GGA-PBE predicts that a neutral Bi monovacancy (V_Bi) in Sr4Au4AsPBi2 [Imm2, #44] (24-atom cell) (remark: doubtful: the moment doesn't fit the electron count, so bands are partly filled on this k-mesh) has a net spin magnetic moment per cell of 0.769 Bohr magnetons and a max. atomic spin moment ms of 0.069 Bohr magnetons.
GGA-PBE gives a (110)-oriented surface of tetragonal WSi2 [I4/mmm, #139] (6.9 Å film) a mean NN distance of 2.540 Å, a slab thickness d between the centres of the outermost atoms of 4.673 Å and a minimum interatomic distance of 2.515 Å.
GGA-PBEsol gives a (11-20)-oriented surface of hexagonal FeTe [P63/mmc, #194] (6.0 Å film) a density of states N(E) averaged over approximately EF ± 0.4 eV of 1.210 states/eV per atom, a near-EF spin polarization of -43.30 % and a max. atomic spin moment ms of 2.061 Bohr magnetons.
PET-OMAD-S (machine-learned potential) gives a (110)-oriented surface of WTa [Cmme, #67] (5.2 Å film) an E_surf of 3.29 J m⁻².
GGA-PBE predicts that Ga at the Al position (Ga_Al) in AlLaSc2O6 [R3, #146] (1 in 4) has an energy of substitution of 2.73 eV.
GGA-PBEsol gives a (100)-oriented surface of rutile WO2 [P42/mnm, #136] (5.0 Å film) a calculated VBM–CBM gap of 0.00 eV.
GGA-PBEsol gives a (110)-oriented surface of half-Heusler SnNiTi (4.1 Å film) an E_surf of 1.87 J m⁻².
GGA-PBEsol gives Mn at the Ni position (Mn_Ni) (next to 12 Ni) in Ni3Fe2 [R-3m, #166] (16.7% Mn) a density of states N(E) averaged over approximately EF ± 0.4 eV of 1.345 states/eV per atom, a near-EF spin polarization of -29.31 %, a net spin magnetic moment per cell of 14.44 Bohr magnetons and a max. atomic spin moment ms of 2.551 Bohr magnetons.
GGA-PBEsol gives a (111)-oriented surface of OsMg2H6 [Fm-3m, #225] (15.3 Å film) an E_surf of 0.55 J m⁻².
GGA-PBE predicts that the (001) surface of NbGe2 [I4/mmm] (12.7 Å film) has a density of states N(E) averaged over approximately EF ± 0.2 eV of 0.342 states/eV per atom.
r2SCAN+D3(BJ)-ATM gives a freestanding sheet of beta-GaS (2 layers) a calculated min. direct gap of 2.776 eV. In experiments on bulk GaS (hexagonal, P63/mmc), the smallest direct gap is 3.05 eV.
PBE+D3(BJ) predicts that a neutral Mo vacancy (next to 3 Se and 3 Te) in WMoSe3Te [P3m1] (36-atom cell) (remark: doubtful) has a net spin magnetic moment per cell of 0.259 Bohr magnetons and a max. atomic spin moment ms of 0.033 Bohr magnetons.
GGA-PBE predicts that a (001)-oriented surface of FeSi-type GaPt (7.5 Å film) has an E_surf of 0.96 J m⁻².
HSE predicts that Al substituting for Si (site 1 of 2) in SnGeSi2O8 [Pm] (25% Al) (remark: doubtful) has a net spin magnetic moment per cell of 0.500 Bohr magnetons and a max. atomic spin moment ms of 0.146 Bohr magnetons.
PW91 predicts that a (100)-oriented surface of SnCu2Ag [Pmmn, #59] (8.8 Å film) (remark: doubtful: it includes the strain energy of another functional's geometry) has an E_surf of 0.79 J m⁻².
GGA-PBE gives Zn at the Na position (Zn_Na) in nitratine (NaNO3) (1 in 8) (remark: doubtful: the moment doesn't fit the electron count, so bands are partly filled on this k-mesh) a net spin magnetic moment per cell of 0.781 Bohr magnetons and a max. atomic spin moment ms of 0.054 Bohr magnetons.
vdW-DF predicts that AlMoB MAB phase [Cmcm, #63] has a density of states N(E) averaged over approximately EF ± 0.2 eV of 0.227 states/eV per atom.
GGA-PBEsol gives a (110)-oriented surface of ZnCoFeCr [F-43m, #216] (8.2 Å film) (remark: doubtful: the result may have an error that comes from the set-up or the analysis) a max. atomic spin moment ms of 2.540 Bohr magnetons.
MACE-MPA-0+D3(BJ) (machine-learned potential) predicts that W2S3Se [Cm, #8] has an atomic volume of 18.3 Å^3/atom.
vdW-DF-C09 gives a sheet of NbSn3S8 [P-3m1] (2 layers) (remark: doubtful: the cells may differ in a second way, such as a distortion that only some of them made, so their differences needn't come from the stated change) an energy of cleavage of 0.40 J m⁻².
GGA-PBE predicts that a (100)-oriented surface of Al3P2As [I-4m2, #119] (3.9 Å film) has an ionization potential (IP) of 5.79 eV.
GGA-PBE gives the (0001) surface of GaAlO3 [R-3] (4.5 Å film) a calculated min. direct gap of 2.687 eV. As measured, GaAlO3 (alloy, R-3c) has a band gap of 6.45 eV (film, XPS energy-loss onset).
GGA-PBEsol predicts that a (100)-oriented surface of Zn3Hg2MgO6 [C2, #5] (15.2 Å film) has an EA of 5.39 eV.
PBEsol+D3(BJ) gives a neutral Na monovacancy (V_Na) in NaNCO [R3m, #160] (32-atom cell) a net spin magnetic moment per cell of 1 Bohr magnetons and a max. atomic spin moment ms of 0.121 Bohr magnetons.
GGA-PBE gives CrWMoO9 [P2/m] a formation energy per atom of -1.77 eV per atom.
GGA-PBE predicts that a (010)-oriented surface of BaSbCl [Cc, #9] (5.3 Å film) (remark: doubtful: the cells may differ in a second way, such as a distortion that only some of them made, so their differences needn't come from the stated change) has an EA of 3.99 eV.
r²SCAN predicts that a freestanding sheet of B3P2N [Cmcm, #63] (2 layers) has an EA of 4.03 eV.
r²SCAN gives substitutional P (P_C) in a sheet of C (1 in 32) a net spin magnetic moment per cell of 1 Bohr magnetons and a max. atomic spin moment ms of 0.122 Bohr magnetons.
SevenNet-l3i5 (machine-learned potential) gives spinel ZnLi2Cl4 an atomic volume of 20.4 Å^3/atom. Experiment gives ZnLi2Cl4 (Fd-3m) a volume of 19.77 Å³/atom (diffraction).
GGA-PBE predicts that a (111)-oriented surface of Au (7.1 Å film) (remark: doubtful: it includes the strain energy of another functional's geometry) has an E_surf of 0.66 J m⁻². In the lab, Au (Fm-3m) shows a mean surface energy of 1.41 J/m² (near melting point).
r²SCAN gives a neutral O monovacancy (V_O) (next to 2 Ge and 1 Sn) in Ge2SnSiO8 [Immm, #71] (36-atom cell, from the pure elements) (remark: doubtful: it includes the strain energy of another functional's geometry) a formation enthalpy of 4.36 eV.
PET-OMat-S (machine-learned potential) predicts that GeSi3C3Sn [P3m1, #156] has a formation energy per atom of 0.37 eV per atom.